Within r2SCAN, Mg17Ba2 in R-3m is found to have a volume per atom of 27 Å³ per atom.
As measured, Ag2KPS4 (I-42m) has a volume of 22.56 Å³/atom (diffraction). Within PBE, Ag2KPS4 in I-42m is found to have a volume per atom of 23 Å³ per atom.
VCr3O6 in P-1 was studied in r2SCAN+U, where its volume per atom equals 10 Å³ per atom.
Au2CaNa in Cmcm was studied in PBE, where its volume per atom equals 24 Å³ per atom.
LaAgO2 in R-3m was studied in PBEsol, where its volume per atom equals 19 Å³ per atom.
Within r2SCAN+U+rVV10, NiMg3O4 in I4/mmm is found to have a volume per atom of 9 Å³ per atom.
CoMnFe2O6 in R3 was studied in r2SCAN+U, where its volume per atom equals 10 Å³ per atom.
Within r2SCAN+rVV10, VNiRb2Cl6 in Fm-3m is found to have a volume per atom of 23 Å³ per atom.
Within r2SCAN, LuPb3 in Pm-3m is found to have a volume per atom of 28 Å³ per atom.
Within r2SCAN+rVV10, TiBaGe3O9 in P-6c2 is found to have a volume per atom of 15 Å³ per atom.
Ni9Mg2Ca in R-3m was studied in r2SCAN, where its volume per atom equals 13 Å³ per atom.
Within r2SCAN, CuNaS in Cmcm is found to have a volume per atom of 19 Å³ per atom.